[AM05] FeB-type TiB: volume = 10 Å³ per atom; vs measured: volume = 10.67 Å³/atom (diffraction)
[PBE] brunogeierite (Fe2GeO4): volume = 11 Å³ per atom; vs measured: volume = 10.63 Å³/atom (diffraction)
[r2SCAN0] tetragonal Ru2Ge3: volume = 15 Å³ per atom; vs measured: volume = 14.76 Å³/atom (diffraction)
[PBE] B2 ScCu (Pm-3m): volume = 17 Å³ per atom; vs measured: volume = 17.26 Å³/atom (diffraction)
[PBEsol] hexagonal FeGe (P6/mmm): volume = 14 Å³ per atom; vs measured: FeGe (P213): volume = 12.89 Å³/atom (diffraction)
[PBEsol] GdPt intermetallic (Pnma): volume = 22 Å³ per atom; vs measured: volume = 22.25 Å³/atom (diffraction)
[PBE] thallium bismuth telluride TlBiTe2 (R-3m): volume = 36 Å³ per atom
[optB88-vdW] chalcostibite CuSbS2: volume = 21 Å³ per atom; vs measured: volume = 20.70 Å³/atom (diffraction)